Simulation summary

Within MACE-MPA-0 (machine-learned potential), In2GaPBi2 [I-4m2] is found to have a cell volume per atom of 32.7 Å³/atom.
Ca4PdSe6 [R-3c] was studied in GGA-PBEsol, where its cell volume per atom equals 23.8 Å³/atom.
Within r²SCAN, Ti2TaMo5 [P42/mmc] is found to have a cell volume per atom of 15.9 Å³/atom.
V3W6Mo2 [C2/m] was studied in HSE, where its cell volume per atom equals 15.0 Å³/atom.
Within rev-vdW-DF2, Bi3S3O2 [I4/mmm] (at a pressure of 1 GPa) is found to have a cell volume per atom of 20.5 Å³/atom. Experimentally, Bi3S3O2 (I4/mmm) at ambient pressure has a volume of 20.31 Å³/atom (diffraction).
Within GGA-PBEsol, Na2MnSnS4 [I-4] is found to have a cell volume per atom of 24.6 Å³/atom.
Within GGA-PBEsol, WZ aluminum arsenide is found to have a cell volume per atom of 22.9 Å³/atom. In the lab, AlAs (F-43m) shows a volume of 22.67 Å³/atom (diffraction).
Ba2FeCu3Ga10 [Cm] was studied in GGA-PBEsol, where its cell volume per atom equals 18.1 Å³/atom.
Within PET-OMat-S (machine-learned potential), TaMnNi2 [I4/mmm] is found to have a cell volume per atom of 12.6 Å³/atom.
Within BLYP, Ba2FePbS6 [P4/mmm] is found to have a cell volume per atom of 28.0 Å³/atom.
Within GGA-PBEsol, Nb5CuAl4 [P4/mmm] is found to have a cell volume per atom of 16.0 Å³/atom.
Within SevenNet-0+D3(BJ) (machine-learned potential), InAl4N2P3 [R3m] (-1% (0001) biaxial strain) is found to have a cell volume per atom of 16.7 Å³/atom.